[HSEsol] monoclinic NaSbS2 [C2/c], (001) surface, 11.3 Å film: computed bandgap energy = 1.39 eV; vs experiment: NaSbS2 (C2/c): optical gap 1.73 eV (at room temperature, by diffuse reflectance, on a powder)
[r2SCAN meta-GGA] Ca3GaO [Pm-3m], gallium-site lead, 1 in 7: density of states within about 0.4 eV of the Fermi energy = 0.498 states/eV per atom
[HSE06 hybrid DFT] Li2CaBr4 (010) surface [C2/m], 8.5 Å film: computed bandgap energy = 5.38 eV
[HSE12s] YHf4Co5 (110) surface [P4/mmm], 8.9 Å film: computed bandgap energy = 0.00 eV
[r2SCAN meta-GGA] wurtzite MnTe [P63mc], (11-20) surface, 6.6 Å film (remark: not the ground state): ionization energy = 4.89 eV; vs experiment: MnTe (P63mc): ionisation energy 5 eV (film, UPS work function plus XPS valence-band maximum)
[vdW-DF] SrPdRhGe2 [I-4m2], neutral germanium-on-palladium antisite defect, 25-atom cell: density of states within about 0.4 eV of the Fermi energy = 0.539 states/eV per atom
[r2SCAN+rVV10] 6R-TaS2, tantalum-site lead (site 2 of 2), 1 in 8 (remark: doubtful): lattice parameter c = 36.02 angstrom
[r2SCAN meta-GGA] Mg2ZnSi, (010) surface slab, about 8 Å thick (on the ordered crystal's own axes), with Ca for the outermost Mg: computed bandgap energy = 0.00 eV